Formula & Symmetry & System & Method & Remark & Result & experiment \\
\hline
tetragonal Ti₂NbN₃ & I4/mmm & - & optB88-vdW & - & electronic density of states near the Fermi level (within about 0.2 eV) 0.444 states/eV per atom & - \\
B2 IrAl & - & under 8 GPa & revTPSS & - & theoretical band-gap energy 0.0 eV & - \\
3R-molybdenum ditelluride & - & under 1 GPa & PW91 & doubtful: it includes the strain energy of another functional's geometry & relative enthalpy ΔH (vs. trigonal-prismatic 2H) 3.45 meV per atom & - \\
t-zirconium dioxide & - & - & LAK & - & formation energy from the elements -3.8 eV per atom & ZrO2 (monoclinic, P21/c): formation enthalpy -3.8023 eV/atom (298 K) \\
calcite-type gallium borate & - & - & PET-OMat-S (machine-learned potential) & - & atomic volume 9 A^3/atom & volume 8.53 Å³/atom (100 K, diffraction) \\
ZrTiO4 & Pnc2 & - & MS2 & doubtful: it includes the strain energy of another functional's geometry & formation energy from the elements -3.3 eV per atom & ZrTiO4 (alloy, Pbcn): formation enthalpy -2024 kJ/mol (298 K, oxide-melt solution calorimetry) \\
tetragonal GeSi₅ & I-4m2 & (001) plane strained biaxially by -2.25% & DFT (LDA) & without LO-TO splitting & highest optical phonon frequency at Γ 512 cm^-1 & - \\
trigonal ordered Ge₀.₂Si₀.₈C & P3m1 & - & PET-OMat-S (machine-learned potential) & - & formation energy from the elements -0.1 eV per atom & - \\
tetragonal YTaCu₂Si₄ & P4mm & - & DFT (PBEsol) & - & formation energy from the elements -0.4 eV per atom & - \\
monoclinic CaZnO₂ & C2/m & - & DFT (PBEsol) & - & electron effective mass 0.33 m0 & - \\
trigonal Sc₂AlN₃ & P-3m1 & - & GW (G₀W₀@PBEsol) & - & theoretical band-gap energy 1.5 eV & - \\
monoclinic ordered Hf₀.₂₅Zr₀.₂₅Ti₀.₅O₂ & C2/m & (100) plane strained biaxially by -1% & DFT (r2SCAN) & - & hole effective mass (harmonic mean over directions) 2.095 m0; E(ε) − E(0) 2.450 meV per atom; mean in-plane normal stress in the tension-positive convention -3.213 GPa & - \\
hexagonal lithium peroxide & P6₃/mmc & under uniaxial strain of +0.8% in the [11-20] direction & PET-OMat-S (machine-learned potential) & - & atomic volume 8 A^3/atom & unstrained LiO (P63/mmc): volume 8.37 Å³/atom (diffraction) \\
zinc-blende mercuric selenide & - & - & PET-OMAD-S (machine-learned potential) & - & atomic volume 29 A^3/atom & volume 27.98 Å³/atom (diffraction) \\
niobium iron antimonide half-Heusler & - & - & DFT (r2SCAN) & - & lowest q = 0 optical phonon frequency ν_opt (minus sign if imaginary) 209.2 cm^-1 & - \\
monoclinic Ga₂AlP₃ & Cm & Cm ordering, 44% unlike pairs & DFT (LDA) & - & E_rel (reference: Cm ordering, 39% unlike pairs) 0.469 meV per atom & - \\
YGaN2 & P3m1 & - & hybrid DFT (HSE06) & - & theoretical smallest valence-to-conduction band gap at the same k-point 2.354 eV & - \\
rhombohedral InGaO₃ & R-3 & under uniaxial strain of -1.5% in the [11-20] direction & DFT (PBE) & - & lattice parameter along the a axis 5.313 Å; lattice parameter c 14.36 Å; D_calc 6.674 g cm⁻³; average distance from each atom to its closest neighbor 2.004 Å; d_min(In–first shell) 2.124 Å; first-shell In bond distance (max.) 2.322 Å & - \\
tetragonal Sn₂CGe & P-4m2 & - & DFT (PBEsol) & - & D_calc 6.179 g cm⁻³; average distance from each atom to its closest neighbor 2.351 Å; lattice parameter along the a axis 3.909 Å; lattice parameter c 5.663 Å; mean distance d_avg of the 2 nearest atoms from the Sn site 2.280 Å & - \\
tetragonal Fe₂Si₅ & P4/mmm & (001) in-plane biaxial strain of +3%, no out-of-plane cell relaxation & PET-OMAD-S (machine-learned potential) & - & E(ε) − E(0) 24.99 meV per atom; mean in-plane normal stress in the tension-positive convention 9.595 GPa & - \\
tetragonal PdNi₂ & I4/mmm & - & DFT (PBEsol) & - & electronic density of states near the Fermi level (within about 0.2 eV) 1.613 states/eV per atom; ⟨v_F⟩ 2.620 10⁵ m/s; spin polarization P close to the Fermi level -76.67 %; highest spin moment of any atom 0.720 Bohr magnetons; Drude ħω_p (rms average over x, y and z) 6.560 eV; bare in-plane plasma frequency ω_p,ab 6.732 eV & - \\
tetragonal PbGe₇ & I-42m & - & GFN1-xTB (tight binding) & - & electronic density of states near the Fermi level (within about 0.2 eV) 0.038 states/eV per atom; VRH shear modulus G 28.95 GPa; VRH-averaged elastic modulus E 75.63 GPa; elastic stiffness coefficient c11 95.57 GPa; elastic stiffness coefficient c12 49.67 GPa; elastic stiffness coefficient c13 50.30 GPa & - \\
theta-tantalum mononitride & - & +2.4% [1-100] uniaxial strain, lateral dimensions fixed & revPBE & - & theoretical band-gap energy 0.0 eV & unstrained TaN (ε, hexagonal B35): band gap 0 eV (a metal, no gap) \\
4H-germanium & P6₃/mmc & - & SevenNet-0 (machine-learned potential) & - & atomic volume 24 A^3/atom & Ge (Fd-3m): volume 22.64 Å³/atom (298 K, diffraction) \\